MgZn2S3 (P3m1) (at 0.5 GPa) was studied in PET-OMAD-S (machine-learned potential), where its mean phonon thermal conductivity κ_ph at a temperature of 300 K equals 17.29 W/m-K, its κ_ph(300 K) perpendicular to the c axis equals 18.97 W/m-K, its lattice thermal conductivity in the c direction at 300 K equals 13.92 W/m-K and its average lattice thermal conductivity of the isotopically pure crystal at 300 K equals 18.05 W/m-K.

Within PET-OMAD-S (machine-learned potential), HgLi2SnTe4 (I-42m) is found to have a mean phonon thermal conductivity κ_ph at a temperature of 300 K of 0.958 W/m-K, a κ_ph(300 K) perpendicular to the c axis of 1.132 W/m-K, a lattice thermal conductivity in the c direction at 300 K of 0.610 W/m-K and an average lattice thermal conductivity of the isotopically pure crystal at 300 K of 0.964 W/m-K.

Within PET-OMat-S (machine-learned potential), vacancy-ordered double perovskite Cl6Cs2Pt (external pressure of 2 GPa) is found to have a mean phonon thermal conductivity κ_ph at a temperature of 300 K of 0.979 W/m-K and an average lattice thermal conductivity of the isotopically pure crystal at 300 K of 0.988 W/m-K.

Within PET-OMat-S (machine-learned potential), Mg5O6Zn (P-6m2) (external pressure of 8 GPa) is found to have a mean phonon thermal conductivity κ_ph at a temperature of 300 K of 34.53 W/m-K, a κ_ph(300 K) perpendicular to the c axis of 31.22 W/m-K, a lattice thermal conductivity in the c direction at 300 K of 41.15 W/m-K and an average lattice thermal conductivity of the isotopically pure crystal at 300 K of 36.32 W/m-K.

Al3PSb2 (I-4m2) (external pressure of 6 GPa) was studied in DFT-PBEsol (remark: doubtful: two programs disagree under PBEsol), where its mean phonon thermal conductivity κ_ph at a temperature of 300 K equals 13.19 W/m-K, its κ_ph(300 K) perpendicular to the c axis equals 15.84 W/m-K and its average lattice thermal conductivity of the isotopically pure crystal at 300 K equals 13.30 W/m-K.

Within DFT-r2SCAN, wurtzite MgS (P63mc) is found to have a mean phonon thermal conductivity κ_ph at a temperature of 300 K of 40.09 W/m-K, a κ_ph(300 K) perpendicular to the c axis of 39.72 W/m-K, a lattice thermal conductivity in the c direction at 300 K of 40.84 W/m-K and an average lattice thermal conductivity of the isotopically pure crystal at 300 K of 42.52 W/m-K.

In experiments on unstrained P2SnZn (I-42d), the thermal conductivity is 4.2 W/(m K) (polycrystal, 300 K, flash thermal diffusivity). Within PET-OMat-S+D3(BJ) (machine-learned potential), chalcopyrite P2SnZn (+2.4% equibiaxial strain in (100)) is found to have a mean phonon thermal conductivity κ_ph at a temperature of 300 K of 35.49 W/m-K, a κ_ph(300 K) perpendicular to the c axis of 35.07 W/m-K, a lattice thermal conductivity in the c direction at 300 K of 36.34 W/m-K and an average lattice thermal conductivity of the isotopically pure crystal at 300 K of 40.69 W/m-K.

Be3Se4Zn (P-43m) was studied in DFT-r2SCAN (remark: doubtful: two programs disagree under PBEsol), where its mean phonon thermal conductivity κ_ph at a temperature of 300 K equals 28.90 W/m-K and its average lattice thermal conductivity of the isotopically pure crystal at 300 K equals 33.24 W/m-K.

Experimentally, LuNiSb (F-43m) has a thermal conductivity of 5.9 W/(m K) (polycrystal, 300 K, less the electrons' part, laser flash). Within DFT-PBEsol, half-Heusler LuNiSb (F-43m) is found to have a mean phonon thermal conductivity κ_ph at a temperature of 300 K of 12.42 W/m-K and an average lattice thermal conductivity of the isotopically pure crystal at 300 K of 12.63 W/m-K.

Within PET-OMat-S (machine-learned potential), HgRb2Se2 (I4/mmm) is found to have a mean phonon thermal conductivity κ_ph at a temperature of 300 K of 0.705 W/m-K, a κ_ph(300 K) perpendicular to the c axis of 0.805 W/m-K, a lattice thermal conductivity in the c direction at 300 K of 0.506 W/m-K and an average lattice thermal conductivity of the isotopically pure crystal at 300 K of 0.707 W/m-K.

Experimentally, unstrained SZn (zincblende, F-43m) has a thermal conductivity of 0.26 W/(cm K) (300 K). Within DFT-r2SCAN, zinc-blende SZn (+4.5% shear, axes [110] and [001]) is found to have a mean phonon thermal conductivity κ_ph at a temperature of 300 K of 31.10 W/m-K and an average lattice thermal conductivity of the isotopically pure crystal at 300 K of 34.44 W/m-K.

Within PET-OMat-S (machine-learned potential), Al3As8Ga5 (P3m1) is found to have a mean phonon thermal conductivity κ_ph at a temperature of 300 K of 24.25 W/m-K, a κ_ph(300 K) perpendicular to the c axis of 28.67 W/m-K, a lattice thermal conductivity in the c direction at 300 K of 15.41 W/m-K and an average lattice thermal conductivity of the isotopically pure crystal at 300 K of 24.56 W/m-K.

Within DFT-r2SCAN, NaIrSe2 (P-3m1) is found to have a mean phonon thermal conductivity κ_ph at a temperature of 300 K of 9.661 W/m-K, a κ_ph(300 K) perpendicular to the c axis of 13.71 W/m-K, a lattice thermal conductivity in the c direction at 300 K of 1.552 W/m-K and an average lattice thermal conductivity of the isotopically pure crystal at 300 K of 9.825 W/m-K.

Within DFT-r2SCAN, BeCd2ZnTe4 (R3m) (remark: doubtful: two programs disagree under PBEsol) is found to have a mean phonon thermal conductivity κ_ph at a temperature of 300 K of 3.881 W/m-K and an average lattice thermal conductivity of the isotopically pure crystal at 300 K of 3.962 W/m-K.

Within PET-OMAD-S (machine-learned potential), MgCdSSe (P3m1) (at 6 GPa) is found to have a mean phonon thermal conductivity κ_ph at a temperature of 300 K of 1.992 W/m-K, a κ_ph(300 K) perpendicular to the c axis of 2.151 W/m-K, a lattice thermal conductivity in the c direction at 300 K of 1.676 W/m-K and an average lattice thermal conductivity of the isotopically pure crystal at 300 K of 2.006 W/m-K.

Within PET-MAD-S 1.6 (machine-learned potential), InGaN2 (Pmn21) is found to have a mean phonon thermal conductivity κ_ph at a temperature of 300 K of 61.82 W/m-K and an average lattice thermal conductivity of the isotopically pure crystal at 300 K of 65.20 W/m-K.

Within PET-OMat-S (machine-learned potential), As3Ga2In2P (R3m) is found to have a mean phonon thermal conductivity κ_ph at a temperature of 300 K of 12.95 W/m-K, a κ_ph(300 K) perpendicular to the c axis of 13.80 W/m-K and an average lattice thermal conductivity of the isotopically pure crystal at 300 K of 13.02 W/m-K.

Mg3ZnO4 (P-6m2) (+1% uniaxial strain along [11-20]) was studied in PET-OMAD-S (machine-learned potential), where its mean phonon thermal conductivity κ_ph at a temperature of 300 K equals 24.97 W/m-K, its κ_ph(300 K) perpendicular to the c axis equals 20.89 W/m-K, its lattice thermal conductivity in the c direction at 300 K equals 33.14 W/m-K and its average lattice thermal conductivity of the isotopically pure crystal at 300 K equals 25.95 W/m-K.

BaNa4P2 (R-3m) was studied in DFT-r2SCAN, where its mean phonon thermal conductivity κ_ph at a temperature of 300 K equals 0.841 W/m-K, its κ_ph(300 K) perpendicular to the c axis equals 0.910 W/m-K, its lattice thermal conductivity in the c direction at 300 K equals 0.705 W/m-K and its average lattice thermal conductivity of the isotopically pure crystal at 300 K equals 0.842 W/m-K.

Al2As2InP (P3m1) (+2% axial strain in the [0001] direction) was studied in PET-MAD-S 1.6 (machine-learned potential), where its mean phonon thermal conductivity κ_ph at a temperature of 300 K equals 22.12 W/m-K, its κ_ph(300 K) perpendicular to the c axis equals 26.16 W/m-K, its lattice thermal conductivity in the c direction at 300 K equals 14.06 W/m-K and its average lattice thermal conductivity of the isotopically pure crystal at 300 K equals 22.14 W/m-K.

MgZn3O4 (Cmmm) (-0.8% uniaxial strain along [100]) was studied in DFT-r2SCAN, where its mean phonon thermal conductivity κ_ph at a temperature of 300 K equals 10.26 W/m-K and its average lattice thermal conductivity of the isotopically pure crystal at 300 K equals 10.39 W/m-K.

Within PET-MAD-S 1.6 (machine-learned potential), LaO3Y (P-3m1) (-1% axial strain in the [0001] direction) is found to have a mean phonon thermal conductivity κ_ph at a temperature of 300 K of 2.384 W/m-K, a κ_ph(300 K) perpendicular to the c axis of 2.591 W/m-K, a lattice thermal conductivity in the c direction at 300 K of 1.971 W/m-K and an average lattice thermal conductivity of the isotopically pure crystal at 300 K of 2.385 W/m-K.

As measured, unstrained O2Sn (P42/mnm) has a thermal conductivity of 30.3 W/(m K) (ceramic, 311 K, 98% O2Sn, bulk density 6.62 g/cm3) and a thermal conductivity of 98 W/(m K) (along c, 300 K). As measured, unstrained O2Sn (rutile, P42/mnm) has a thermal conductivity of 55 W/(m K) (in the basal plane). cassiterite (O2Sn) (+2.4% equibiaxial strain in (110)) was studied in PET-OMat-S (machine-learned potential), where its mean phonon thermal conductivity κ_ph at a temperature of 300 K equals 24.94 W/m-K, its κ_ph(300 K) perpendicular to the c axis equals 21.33 W/m-K, its lattice thermal conductivity in the c direction at 300 K equals 32.16 W/m-K and its average lattice thermal conductivity of the isotopically pure crystal at 300 K equals 25.88 W/m-K.

Within DFT-r2SCAN, AuNa5O2Te (P4/mmm) is found to have a mean phonon thermal conductivity κ_ph at a temperature of 300 K of 2.695 W/m-K, a κ_ph(300 K) perpendicular to the c axis of 2.678 W/m-K, a lattice thermal conductivity in the c direction at 300 K of 2.728 W/m-K and an average lattice thermal conductivity of the isotopically pure crystal at 300 K of 2.704 W/m-K.